DFT results

1. Ru2Rh in P3m1, Pd substituting for Rh (site 4 of 4), 25% Pd: PBEsol lattice constant a 2.696 Å, lattice constant c 25.66 Å, mean distance from the doped site to its 12 nearest neighbours 2.709 Å, change in volume per atom 0.662 %
2. trigonal As₅Ga₆Sb in #157, neutral As vacancy defect (Vac_As) (site 1 of 2), 36-atom simulation cell, with respect to the elemental phases: LDA (remark: doubtful: it includes the strain energy of another functional's geometry) defect formation energy 2.8 eV
3. hexagonal ordered In₀.₅Ga₀.₅S₀.₅Te₀.₅ in #187, P replacing Te (P_Te), 1 of 8 replaced: HSE06+D3(BJ) (remark: doubtful) net spin moment of the cell 0.000 μB, largest spin moment on one atom 0.102 μB
4. tetragonal intermetallic Pt₉InSn₂ in #123: SCAN+rVV10 density of states within about 0.4 eV of the Fermi level 0.411 states/eV per atom
5. rhombohedral FLuS in #166: HSE06 volume 19 Å³ per atom [measured: volume = 18.72 Å³/atom (diffraction)]
6. rhombohedral intermetallic MnPt₂Al₄ in #166: r2SCAN lattice constant a 4.263 Å, lattice constant c 20.52 Å
7. hexagonal ordered ScTe₀.₅Se₀.₅ in #187: PBEsol (remark: without LO-TO splitting) top optical phonon 253 cm⁻¹
8. Si₂Te, sheet: vdW-DF3-opt2 work function 4.2 eV
9. rhombohedral HfTa₂VC₃ (hafnium tantalum vanadium carbide) in #160, neutral Ta vacancy defect (Va_Ta) (site 1 of 2), 28-atom simulation cell: PBEsol density of states within about 0.4 eV of the Fermi level 0.519 states/eV per atom
10. tetragonal intermetallic Zr₃Au in #123, (110) surface plane, 9.0-Å-thick slab: MS-B86bl calculated band gap 0.0 eV [measured: bulk Zr3Au (Pm-3n): band gap = 0 eV (a metal, no gap)]
11. CaPd2GeSi in I4mm, Ga substituting for Si, 1 in 5: HSE06 substitution energy 0.1 eV
12. monoclinic Ga₅InS₄Se₂ in #8, Cl replacing Se (Cl_Se) (site 2 of 2), 1 of 6 replaced: r2SCAN+D3(BJ) substitution energy 1.2 eV
13. monoclinic intermetallic NiAl₂ in #12, (100) surface plane, 19.3-Å-thick slab: r2SCAN mean distance to the nearest neighbour 2.481 Å, distance between the film's outermost nuclei 17.60 Å, shortest distance between two atoms 2.421 Å
14. tetragonal zirconium trialuminide, (100) surface plane, 4.0-Å-thick slab: PBEsol work function 4.0 eV [measured: ZrAl3 (phase not stated): work function = 3.31 eV (1400 K, approximate)]
15. orthorhombic Cd₂SnSe₄ (cadmium tin selenide) in #42: HSE06 volume 30 Å³ per atom
16. diamond (carbon), (111) surface plane, d_slab = 6.2 Å, hydrogen termination: SCAN ionization potential 4.0 eV
17. tetragonal TiTa₂NbC₄ (titanium tantalum niobium carbide) in #99, (110) surface plane, 6.6-Å-thick slab: r2SCAN (remark: doubtful) density of states within about 0.2 eV of the Fermi level 0.232 states/eV per atom
18. monoclinic ordered Ga₀.₂Al₀.₈As₀.₄Sb₀.₆ in #8: MACE-MPA-0 (machine-learned potential) shear modulus (Hill average) 27.43 GPa, Young's modulus (Hill average) 71.16 GPa, Poisson's ratio (Hill average) 0.297, Vickers hardness (empirical estimate) 4.143 GPa, longitudinal speed of sound in a polycrystal 4.725 km/s, transverse speed of sound in a polycrystal 2.539 km/s
19. Cd4Hg2S5Te in C222, neutral S-on-Hg antisite, 24-atom cell: HSE06 calculated widest gap near the Fermi level 1.577 eV, calculated gap between filled and empty levels 1.577 eV
20. orthorhombic intermetallic PdNiCuSn in #47, Ag replacing Pd (Ag_Pd), x_Ag = 12.5%: HSE06 density of states within about 0.4 eV of the Fermi level 0.317 states/eV per atom
21. trigonal intermetallic Pt₂Ga₂Al in #164, (101̄0) surface plane, 11.0-Å-thick slab: HSE12 (remark: doubtful: it includes the strain energy of another functional's geometry) surface energy 1.7 J/m²
22. monoclinic HfS₂SnTe₂ in #10, sheet, 1L: r2SCAN+rVV10 (remark: doubtful) work function 5.5 eV
23. monoclinic ordered Ga₂Se₁.₅Te₁.₅ in #8, (010) surface plane, 8.1-Å-thick slab: WC (remark: doubtful: it includes the strain energy of another functional's geometry) surface energy 0.4 J/m²
24. cubic intermetallic CaPb₃ in #221, neutral Ca on the Pb site (Ca_Pb), 32-atom simulation cell: r2SCAN mean outward shift of the defect site's first shell of neighbours 0.023 Å, largest shift of a host atom 0.172 Å